DFT results

r2SCAN+D4 predicts that borazine (BNH$_{2}$) (under 1.5 GPa pressure) has a volume of 8.3 Å³ per atom. When BNH2 (P43212) at ambient pressure is measured, the volume is 10.14 Å³/atom (diffraction).

r²SCAN gives RhCo$_{3}$Ni$_{2}$Ga$_{6}$ in #139 ((110) plane strained biaxially by +3%) a strain normal to the (110) plane of -3.425 %.

r2SCAN+SOC predicts that LiCrTe2 in P-3m1 (spins parallel) has a largest spin moment on one atom of 3.280 μB and a largest orbital moment on one atom, in size of 0.031 μB. As measured, LiCrTe2 (P-3m1) has an ordered moment of 3.09 μB (for Cr, 1.8 K, neutron powder diffraction).

HSE predicts that RbPH in #1 has a density of 2.223 g/cm³, a mean distance to the nearest neighbour of 1.917 Å, a lattice constant a of 5.313 Å, a lattice constant b of 6.317 Å, a lattice constant c of 6.259 Å and a mean distance from the Rb site to its first shell of neighbours of 3.383 Å.